Calculated properties

- Hf₃Ti₂NbN₆ in Amm2, +4.5% uniaxial strain along [100]: DFT (PBEsol) distance from Ti to its farthest first-shell neighbor 2.303 Å, average lateral strain -0.651 %
- BaSrIrO4 in I4mm: DFT (PBEsol) (remark: doubtful) maximum atom-resolved spin moment 0.089 Bohr magnetons
- ordered Nb₀.₅Ta₀.₅C in P4/mmm: DFT (PBEsol) Debye temperature ΘD from the average sound velocity 665.0 K
- HfZrO4 in P-4m2, +2% biaxial strain in the (001) plane, other dimensions held: HSE06@PBE calculated bandgap energy 6.0 eV
- Ge2Si3 in C2/m, +2% biaxial strain in the (001) plane, other dimensions held: DFT (PBEsol) average electron effective mass 0.25 m₀
- IrCoSi₂ in Pmn2₁: DFT (PBEsol) density of electronic states g(E) within roughly 0.2 eV on either side of the Fermi level 0.389 states/eV per atom
- ordered Hf₀.₄Zr₀.₆S₂, atomically thin sheet, -1.2% biaxial strain in its plane: r2SCAN meta-GGA (remark: without LO-TO splitting) highest phonon wavenumber at q = 0 (without LO–TO splitting) 351 cm⁻¹
- W₂Co₃Ni₃ in Pmmm: DFT (PBEsol) density of states at the Fermi energy 1.137 states/eV per atom
- ordered Mg₀.₂₅Zn₀.₇₅O in P3m1: DFT (PBE) average electron effective mass 0.20 m₀
- BP in P-6m2: WC cell volume per atom 10 A^3/atom; vs experiment: BP (F-43m): volume 11.77 Å³/atom (diffraction)
- Hf2Ti2C3N in R-3m, -3% uniaxial strain along [0001]: DFT (PBE) cell volume per atom 11 A^3/atom
- zinc-blende GaAs in F-43m, +2.4% biaxial strain in the (110) plane: GFN1-xTB (tight binding) energy difference ΔE with respect to the unstrained lattice 9.311 meV atom⁻¹, half-trace of the in-plane stress tensor (compression negative) 2.528 GPa
- BaSrZr2O6 in Fm-3m: PBE0@PBE calculated Eg^dir 5.855 eV
- HfPtSi4 in Amm2, at 4 GPa: PET-OMAD-S (machine-learned potential) (remark: doubtful: it relaxed to a cell whose proportions differ from the given one's by over 8%) cell volume per atom 15 A^3/atom
- orthorhombic YCrO₃, +2% biaxial strain in the (100) plane, other dimensions held: r2SCAN meta-GGA (remark: not the ground state) directionally averaged hole effective mass (harmonic mean) 2.709 m₀, maximum atom-resolved spin moment 2.844 Bohr magnetons, energy difference ΔE with respect to the unstrained lattice 11.61 meV atom⁻¹, half-trace of the in-plane stress tensor (compression negative) 8.468 GPa; vs experiment: unstrained YCrO3 (Pnma): ordered moment 2.96 μB (for Cr, 4.2 K)
- Pt₂Si in I4/mmm, +3.6% uniaxial strain along [100], other dimensions held: DFT (PBE) density of electronic states g(E) within roughly 0.2 eV on either side of the Fermi level 0.289 states/eV per atom, mean Fermi speed 9.227 10⁵ m/s